Calculated properties

Calculations on PrScGe in I4/mmm with DFT (PBE) (remark: 4f moments left out) yield a net moment of 0.3 μB/atom. Experiment gives PrScGe (I4/mmm) a saturation moment per atom of 0.7833 μB (polycrystal, 2 K, magnetization).

With r²SCAN+rVV10, we obtain for Tl2PbBr4 in Cc a computed least direct gap of 3.05 eV.

Calculations on BaGaRuO5 in C2/c with r2SCAN meta-GGA yield a net moment of 0.0 μB/atom.

Calculations on N$_{3}$S$_{4}$Br in P2$_{1}$/m, monoclinic with r²SCAN+D4 yield an energy of formation of 0.4 eV/atom.

With DFT (PBE), we obtain for Li$_{4}$Ba in I4/mmm, tetragonal a net moment of 0.0 μB/atom.

Calculations on CaZrO$_{3}$ in Cc, monoclinic (spin-unpolarized) with r2SCAN meta-GGA yield a volume of 13 Å³/atom. As measured, CaZrO3 (Pm-3m) has a volume of 12.99 Å³/atom (diffraction).

With LDA, by a search for non-collinear orders, we obtain for Mn$_{3}$As in Cmcm, orthorhombic a net moment with spins free to turn of 0.67 μB per formula unit.

Calculations on VO(OH) in Pmn2$_{1}$, orthorhombic with r2SCAN meta-GGA yield a largest atomic moment of 1.54 μB, a magnetisation of 0.71 T and a lead of parallel spins over the best other order of 18 meV per magnetic atom.

With r²SCAN+rVV10, we obtain for Na$_{2}$MnTe$_{2}$ in Ibam, orthorhombic a largest atomic moment of 4.20 μB, a magnetisation of 0.00 T and a lead of parallel spins over the best other order of -198 meV per magnetic atom.

With HSE06 hybrid DFT, we obtain for Sr$_{2}$GaTaO$_{6}$ in I4/m, tetragonal a net moment of 0.0 μB/atom.

With r2SCAN meta-GGA, we obtain for Fe$_{8}$Co$_{2}$Be$_{5}$Si$_{5}$ in I4/m, tetragonal (spin-unpolarized) a density of 6.58 g/cm³, a cohesive energy of 4.67 eV/atom and a states at Fermi level of 0.921 per eV per atom.

Calculations on Cs2Mn3O4 in Ibam with r²SCAN+rVV10 yield a computed least direct gap of 1.56 eV.

Calculations on LaMn2Ni4 in P63/mmc with r2SCAN meta-GGA yield a density of 7.76 g/cm³, an energy above competing phases of 109 meV/atom, a cohesive energy of 4.32 eV/atom and a states at Fermi level of 0.52 per eV per atom.

With r²SCAN+rVV10, we obtain for RbMnFeS$_{3}$ in C2/m, monoclinic a density of 3.39 g/cm³ and a cohesive energy of 4.11 eV/atom.

With r2SCAN meta-GGA, we obtain for Sr$_{2}$MnNbO$_{6}$ in I4/mmm, tetragonal a largest atomic moment of 3.31 μB, a magnetisation of 0.00 T, a size of the spin polarisation at Fermi level of 0.0 % and a lead of parallel spins over the best other order of -12 meV per magnetic atom.

With HSE06 hybrid DFT, we obtain for ordered Cs$_{0.5}$Rb$_{1.5}$Te in P2$_{1}$/m, monoclinic a computed least direct gap of 2.58 eV.

With r2SCAN meta-GGA, we obtain for LiMgNiH$_{6}$ in F$\bar{4}$3m, cubic an energy above competing phases of 42 meV/atom.

With HSE06 hybrid DFT, we obtain for Ra$_{3}$PbO in Pm$\bar{3}$m, cubic a computed band gap of 0.0 eV.

With r2SCAN meta-GGA, we obtain for ReGeAs in P21/m a cohesive energy of 4.80 eV/atom and a states at Fermi level of 0.20 per eV per atom.

Calculations on HgMn$_{3}$Te$_{4}$ in I$\bar{4}$2m, tetragonal with r²SCAN+rVV10 yield a volume of 32 Å³/atom.

With r²SCAN+rVV10, we obtain for UPSe in P4/nmm, tetragonal a density of 8.98 g/cm³, an energy above competing phases of -49 meV/atom, a cohesive energy of 5.38 eV/atom and a states at Fermi level of 0.63 per eV per atom.

With r²SCAN+U, we obtain for Na$_{3}$CoCl$_{6}$ in R$\bar{3}$, rhombohedral a volume of 24 Å³/atom.

Calculations on Mg$_{3}$NiO$_{4}$ in Pm$\bar{3}$m, cubic (transition: Néel) with r²SCAN+rVV10 fit to orders, Monte Carlo yield a Néel temperature by the fit to orders of 525 K.

With r2SCAN meta-GGA, we obtain for MgRuSi in P-62m a bulk modulus of 151 GPa.